Computed values

| compound | space group | case | method | theoretical band gap [eV] | experimental value |
|---|---|---|---|---|---|
| KBiSn2O6 | R3 | - | r²SCAN | 2.5 | - |
| Cu1 La3 S7 Zr1 | P6₃ | -2.4% isotropic strain within the (101̄0) plane | HSE | 2.8 | - |
| In2 Nb5 Sn1 | I4/mmm | - | optB88-vdW | 0.0 | - |
| In1 Sn2 Te4 | P2/m | - | r²SCAN | 0.0 | - |
| Ni3 Sn1 | Fm3̄m | under 16 GPa pressure | optB88-vdW | 0.0 | Ni3 Sn1 (P63/mmc) at ambient pressure: band gap 0 eV (a metal, no gap) |
| PbHfO3 | Ima2 | - | PBE0 | 3.9 | PbHfO3 (perovskite, Pbam): band gap 3.4 eV (optical measurement) |
| Ga4As3N | Pm-3m | - | r²SCAN | 0.0 | - |
| Mo2 S7 Ta2 Te1 | P3m1 | uniaxially strained by -1% along [11̄00] | rev-vdW-DF2 | 0.0 | - |
| Pt3 Se6 Te2 V1 | P3m1 | - | SOGGA | 0.0 | - |
| Br1 Sb1 Se1 | P3m1 | P3m1 ordered phase, 12% dissimilar pairs | HSE06+D3(BJ) | 0.0 | Br1 Sb1 Se1 (SbSI type, Pnma): band gap 1.84 eV |
| Ag1 Cu3 Si2 Te8 Zn2 | C2 | - | M08-SO | 3.0 | - |
| Y2TeS | R3m | - | HSE03 | 0.0 | - |